Compound, Space group, Case, Functional, Remark, Atomic volume [A^3/atom], expt.
CuScSTe, Pmm2, -3% [001] uniaxial strain, GGA-PBEsol, -, 20, -
Al8Te2Se3S3, Cm, -2.25% isotropic strain within the (100) plane, PET-OMAD-S+D3(BJ) (machine-learned potential), -, 23, -
Ag3Ta, Pm-3m, +1.5% [111] uniaxial strain, GGA-PBE, -, 18, -
ordered PbS0.2Te0.8, I4/mmm, +0.75% isotropic strain within the (001) plane, GGA-PBE, -, 34, -
Ti2FeP2Cl2, Cm, -, GGA-PBEsol, doubtful, 17, -
AlTaO4, P2/c, at 5 GPa, GGA-PBE, -, 10, AlTaO4 (C2/m) at ambient pressure: volume 11.73 Å³/atom (diffraction)
NbHf2O6, P-3m1, -, MACE-MPA-0 (machine-learned potential), -, 11, -
ordered AlP0.5As0.5, R3m, +1% [0001] uniaxial strain, MACE-MPA-0 (machine-learned potential), -, 22, -